{"compound": "NpPt2Ge2", "space_group": "I4/mmm", "method": "PBEsol", "remark": "not the ground state", "electronic density of states near the Fermi level (within about 0.2 eV) [states/eV per atom]": 1.866, "electron spin polarization in an energy window around EF [%]": 53.60, "maximum local spin moment [Bohr magnetons]": 3.610}
{"compound": "TiCo5", "space_group": "F-43m", "method": "PBEsol", "length of lattice vector a [angstrom]": 6.480, "D_calc [g cm⁻³]": 8.363, "average nearest-neighbor distance ⟨dNN⟩ [angstrom]": 2.416, "d_min(Co–first shell) [angstrom]": 2.281, "longest Co bond length in the first coordination shell [angstrom]": 2.806}
{"compound": "Na2MnF6", "space_group": "P-31m, trigonal", "system": "antiferromagnetic order between adjacent (10-10) planes", "method": "r2SCAN", "maximum local spin moment [Bohr magnetons]": 2.575, "E − EFM (FM-initialized reference) [meV per Mn atom]": -0.13}
{"compound": "La2NP", "space_group": "P4/nmm, tetragonal", "system": "P = 2 GPa", "method": "r2SCAN", "volume per atom [A^3/atom]": 23.6}
{"compound": "BaAuP", "space_group": "P-6m2", "method": "r2SCAN", "electronic density of states near the Fermi level (within about 0.2 eV) [states/eV per atom]": 0.078}
{"compound": "Cd2OSe", "space_group": "P4/nmm, tetragonal", "method": "WC", "electronic density of states near the Fermi level (within about 0.2 eV) [states/eV per atom]": 0.197}
{"compound": "CsTlAg2Br4", "space_group": "I222, orthorhombic", "method": "LDA", "orientationally averaged effective hole mass (harmonic average) [m_e]": 0.720}
{"compound": "La4Ga3Sn", "space_group": "Pmm2, orthorhombic", "method": "vdW-DF-C09", "remark": "doubtful: it includes the strain energy of another functional's geometry", "formation energy [eV atom⁻¹]": -0.64}
{"compound": "BaCr2O5", "space_group": "Pmmn, orthorhombic", "system": "ε = +4.5% along [001], all other strain components zero", "method": "LDA", "maximum local spin moment [Bohr magnetons]": 1.731}
{"compound": "Li2SrO2", "space_group": "P-3m1, trigonal", "method": "r2SCAN", "volume per atom [A^3/atom]": 12.0}
{"compound": "CdZn3Se4", "space_group": "I-42m, tetragonal", "method": "PBEsol", "bulk modulus B [GPa]": 62}
{"compound": "K3Tl3H4F2", "space_group": "C2, monoclinic", "system": "in the Cs3K3H4F2 lattice", "method": "HSE06", "calculated bandgap [eV]": 1.16}
{"compound": "Fe2CoGe", "space_group": "F-43m, cubic", "system": "(110) biaxial strain, ε = -1%", "method": "r2SCAN", "volume per atom [A^3/atom]": 11.5}
{"compound": "C18H10Cl2O2S2", "space_group": "P-1", "system": "at 2 GPa", "method": "r²SCAN+D3(BJ)", "length of lattice vector a [angstrom]": 3.628, "cell parameter along the b axis [angstrom]": 8.497, "c-axis length [angstrom]": 10.97, "D_calc [g cm⁻³]": 1.941, "average nearest-neighbor distance ⟨dNN⟩ [angstrom]": 1.264, "d_min(O–first shell) [angstrom]": 1.225, "lab value": "C18H10Cl2O2S2 (P-1): a = 3.861, b = 8.825, c = 11.232 Å (single crystal, 130 K, single-crystal X-ray diffraction, on the paper's own axes)"}
{"compound": "ZrV2Te4", "space_group": "Cm, monoclinic", "method": "r2SCAN", "magnetization M [μB per atom]": 0.00}
{"compound": "LiGeBiS3", "space_group": "P3m1, trigonal", "method": "r2SCAN", "formation energy [eV atom⁻¹]": -0.62}
{"compound": "cadmium germanium arsenide (CdGeAs2)", "space_group": "I-42d, tetragonal", "system": "in the CdGeP2 lattice", "method": "PBEsol+D3(BJ)", "calculated bandgap [eV]": 0.28, "lab value": "unstrained CdGeAs2 (I-42d): band gap 0.57 eV"}
{"compound": "NpCuPO", "space_group": "P4/nmm, tetragonal", "system": "under uniaxial strain of +0.8% in the [001] direction", "method": "r2SCAN", "electronic density of states near the Fermi level (within about 0.2 eV) [states/eV per atom]": 0.916, "electron spin polarization in an energy window around EF [%]": 88.28, "maximum local spin moment [Bohr magnetons]": 2.860, "strain-induced change in total energy [meV per atom]": 0.427, "σ (uniaxial, tension positive) [GPa]": 0.933}
{"compound": "Sn2ZrGe3Se12", "space_group": "P1, triclinic", "method": "HSE06", "calculated bandgap [eV]": 2.04}
{"compound": "C3H6Se", "space_group": "P2_1/c, monoclinic", "method": "r²SCAN+D3(BJ)", "average distance from the Se site to the atoms in its nearest-neighbour shell [angstrom]": 1.957}
{"compound": "Ti3Co7", "space_group": "C2/m", "method": "LDA", "calculated bandgap [eV]": 0.00}
{"compound": "AgCu3Au3", "space_group": "I4mm, tetragonal", "method": "AM05", "remark": "doubtful: it includes the strain energy of another functional's geometry", "formation energy [eV atom⁻¹]": -0.01}
{"compound": "Au3TaTe4", "space_group": "P-42m, tetragonal", "method": "PBEsol", "electronic density of states near the Fermi level (within about 0.2 eV) [states/eV per atom]": 0.122}
{"compound": "AlMo5W3", "space_group": "Imm2, orthorhombic", "method": "EAM (force field)", "bulk modulus B [GPa]": 261}